Computed values

We ran r²SCAN on tetragonal YPt2NiB (P4/mmm) and found that its cell volume per atom is 15 Å³ per atom.

When SrAg5 (F-43m) (at 0.5 GPa) is calculated with PET-OMat-S (machine-learned potential), the cell volume per atom is 21 Å³ per atom. Experiment gives SrAg5 (P6/mmm) at ambient pressure a volume of 21.47 Å³/atom (diffraction).

When CdPdPt (C2/m, #12) is calculated with GGA-PBEsol, the cell volume per atom is 16 Å³ per atom.

We ran OFR2 on Cd$_2$GeP$_4$Sn (I$\bar{4}$, #82) ((100) in-plane biaxial strain of +1.2%) and found that its cell volume per atom is 24 Å³ per atom.

We ran r²SCAN on CaSnZn$_2$ (Fm$\bar{3}$m, #225) and found that its cell volume per atom is 21 Å³ per atom.

When GaInN$_2$ (P$\bar{4}$m2, #115) is calculated with r²SCAN, the cell volume per atom is 13 Å³ per atom.

We ran r²SCAN on BeSeTeZn (Cc, #9) and found that its cell volume per atom is 22 Å³ per atom.

We ran GGA-PBEsol on Hg$_4$STe$_3$ (C2/m, #12) and found that its cell volume per atom is 25 Å³ per atom.

When BaTe$_2$Y (R$\bar{3}$m, #166) is calculated with LDA, the cell volume per atom is 33 Å³ per atom.

We ran HSE on TiTaCr4 (F-43m) (+2% biaxial strain in the (110) plane) and found that its cell volume per atom is 13 Å³ per atom.

We ran BLYP on alpha-B (R$\bar{3}$m, #166) and found that its cell volume per atom is 8 Å³ per atom. When it is measured, the volume is 7.32 Å³/atom (diffraction).

When Be$_2$BiGe$_2$Sb$_3$ (C2, #5) is calculated with r²SCAN, the cell volume per atom is 26 Å³ per atom.

When CsK$_2$O$_8$P$_2$Sc (P$\bar{3}$m1, #164) (ε_[11$\bar{2}$0] = -2.4%, uniaxial) is calculated with HSE, the cell volume per atom is 15 Å³ per atom. Experiment gives unstrained CsK2O8P2Sc (P-3m1) a volume of 14.72 Å³/atom (293 K, diffraction).

We ran GGA-PBEsol on MnNi$_4$Pd (F$\bar{4}$3m, #216) and found that its cell volume per atom is 12 Å³ per atom.

When Ti3WAl2 (P4/mmm) is calculated with TPSS, the cell volume per atom is 16 Å³ per atom.

We ran r²SCANh on Pb$_4$SSe$_2$Te (R3m, #160) ((11$\bar{2}$0) in-plane biaxial strain of +1.5%) and found that its cell volume per atom is 30 Å³ per atom.

We ran GGA-PBEsol on ScAl3N4 (Amm2) (at 4 GPa) and found that its cell volume per atom is 11 Å³ per atom.

When AlAuZr (P6$_3$mc, #186) is calculated with PET-OMat-S (machine-learned potential), the cell volume per atom is 19 Å³ per atom.

When Li$_2$Na$_2$O$_4$Sn (C2/m, #12) (ε_[100] = +3%, uniaxial) is calculated with r²SCAN, the cell volume per atom is 12 Å³ per atom.

We ran r²SCAN on Ag9Pt (P4/mmm) and found that its cell volume per atom is 17 Å³ per atom.

We ran PET-OMat-S (machine-learned potential) on MnNb$_2$Ta$_2$ (Fmmm, #69) and found that its cell volume per atom is 17 Å³ per atom.

When Mg$_3$Sc (P6$_3$/mmc, #194) is calculated with GGA-PBEsol, the cell volume per atom is 22 Å³ per atom.

We ran MACE-MPA-0 (machine-learned potential) on IrTiYZn (F$\bar{4}$3m, #216) and found that its cell volume per atom is 18 Å³ per atom.

When HfNa$_2$O$_6$Te (R$\bar{3}$, #148) is calculated with GGA-PBEsol, the cell volume per atom is 12 Å³ per atom.

When Ca4YScTe6 (C2/m) is calculated with BEEF-vdW, the cell volume per atom is 31 Å³ per atom.

When BaO (P4$_2$/mnm, #136) is calculated with GGA-PBEsol, the cell volume per atom is 26 Å³ per atom.

We ran Tersoff (force field) on Ge-III and found that its cell volume per atom is 22 Å³ per atom. In experiments on it, the volume is 20.45 Å³/atom (diffraction).

We ran HSE on BrGeI$_2$In (Cm, #8) and found that its cell volume per atom is 38 Å³ per atom.

When V4ZnAlN2 (P-6m2) is calculated with HSE, the cell volume per atom is 11 Å³ per atom.

When Ta2O5 (Pmmn) is calculated with r²SCAN, the cell volume per atom is 14 Å³ per atom. Measurements on Ta2O5 (Pmmm) find a volume of 12.73 Å³/atom (diffraction).

We ran PET-MAD-S 1.6 (machine-learned potential) on Mo$_2$Si$_4$TaV (Pmm2, #25) (remark: doubtful: it relaxed to a cell whose proportions differ from the given one's by over 8%) and found that its cell volume per atom is 14 Å³ per atom.

We ran MS-PBEl on LaPt (P6$_3$/mmc, #194) and found that its cell volume per atom is 26 Å³ per atom.